Computed values

DFT (PBE) run on WMn2O6 (P-31c) finished: maximum magnetic moment on an individual atom = 3.86 μ_B, Js = 0.24 T, energy gain of the FM state over the most stable alternative spin configuration = -117 meV per magnetic atom
r2SCAN meta-GGA run on PtCo7 (P-6m2) finished: maximum magnetic moment on an individual atom = 1.99 μ_B, Js = 1.68 T, modulus of the electron spin polarization P(EF) = 64 %, energy gain of the FM state over the most stable alternative spin configuration = 150 meV per magnetic atom
r²SCAN+rVV10 run on CdCl2-type NiI2 (R-3m) finished: B0 = 25 GPa [measured: bulk modulus 27.7 GPa (300 K, Birch-Murnaghan fit, high-pressure X-ray diffraction)]
r²SCAN+U run on Co9O10 (P-1) finished: volume per atom = 10 A^3/atom
r2SCAN meta-GGA run on PtTi (Cmcm) finished: volume per atom = 16 A^3/atom [measured: PtTi (Pm-3m): volume 16.26 Å³/atom (diffraction)]
r2SCAN meta-GGA run on InZrGeTe (P4/nmm) finished: heat of formation = -0.6 eV/atom
DFT (PBE) run on YGe (Pnma) finished: volume per atom = 23 A^3/atom
DFT (PBE) run on YRh2 (Fd-3m) finished: theoretical density = 9.11 g/cm³, energy above the lowest-energy combination of other phases = -84 meV per atom, energy of cohesion = 5.95 eV/atom, electronic DOS g(EF) = 0.51 per eV per atom